Ca4Al6O13 (space group I-43m) by DFT-r2SCAN → pressure coefficient of the highest zone-center phonon frequency 6.03 cm⁻¹ per GPa, mode Grüneisen parameter γ_i for the highest zone-centre optical mode 0.70, pressure slope dν/dP of the highest-wavenumber Raman band 5.44 cm⁻¹ per GPa, lowest Grüneisen coefficient of Brillouin-zone-centre vibrations with frequencies exceeding 50 cm⁻¹ -9.93, bulk modulus under hydrostatic pressure 101 GPa, highest Γ-point phonon frequency without LO–TO splitting 868 cm⁻¹
chalcopyrite CuInS2 (space group I-42d) by DFT-r2SCAN → pressure coefficient of the highest zone-center phonon frequency 6.81 cm⁻¹ per GPa, mode Grüneisen parameter γ_i for the highest zone-centre optical mode 1.57, pressure slope dν/dP of the highest-wavenumber Raman band 6.81 cm⁻¹ per GPa, lowest Grüneisen coefficient of Brillouin-zone-centre vibrations with frequencies exceeding 50 cm⁻¹ -0.65, bulk modulus under hydrostatic pressure 74 GPa, highest Γ-point phonon frequency without LO–TO splitting 320 cm⁻¹ [lab value: highest zone-centre phonon 328 cm⁻¹ (infrared spectroscopy)]
tetragonal BeHgTe2 (space group I-42d) by DFT-r2SCAN → pressure coefficient of the highest zone-center phonon frequency 15.39 cm⁻¹ per GPa, mode Grüneisen parameter γ_i for the highest zone-centre optical mode 1.69, pressure slope dν/dP of the highest-wavenumber Raman band 15.39 cm⁻¹ per GPa, lowest Grüneisen coefficient of Brillouin-zone-centre vibrations with frequencies exceeding 50 cm⁻¹ 0.86, bulk modulus under hydrostatic pressure 49 GPa, highest Γ-point phonon frequency without LO–TO splitting 445 cm⁻¹
rhombohedral AlSiTe (space group R-3m) by r2SCAN+rVV10 → pressure coefficient of the highest zone-center phonon frequency 6.39 cm⁻¹ per GPa, mode Grüneisen parameter γ_i for the highest zone-centre optical mode 0.39, pressure slope dν/dP of the highest-wavenumber Raman band 6.39 cm⁻¹ per GPa, lowest Grüneisen coefficient of Brillouin-zone-centre vibrations with frequencies exceeding 50 cm⁻¹ -0.45, bulk modulus under hydrostatic pressure 30 GPa, highest Γ-point phonon frequency without LO–TO splitting 487 cm⁻¹
orthorhombic CaGe2Ni (space group Cmcm) by DFT-r2SCAN → pressure coefficient of the highest zone-center phonon frequency 6.06 cm⁻¹ per GPa, mode Grüneisen parameter γ_i for the highest zone-centre optical mode 1.82, pressure slope dν/dP of the highest-wavenumber Raman band 6.06 cm⁻¹ per GPa, lowest Grüneisen coefficient of Brillouin-zone-centre vibrations with frequencies exceeding 50 cm⁻¹ 0.73, bulk modulus under hydrostatic pressure 83 GPa
Sc2Rh3Ge5 (space group C2/c) by DFT-r2SCAN → pressure coefficient of the highest zone-center phonon frequency 4.15 cm⁻¹ per GPa, mode Grüneisen parameter γ_i for the highest zone-centre optical mode 1.77, pressure slope dν/dP of the highest-wavenumber Raman band 4.36 cm⁻¹ per GPa, lowest Grüneisen coefficient of Brillouin-zone-centre vibrations with frequencies exceeding 50 cm⁻¹ -0.24, bulk modulus under hydrostatic pressure 136 GPa, highest Γ-point phonon frequency without LO–TO splitting 319 cm⁻¹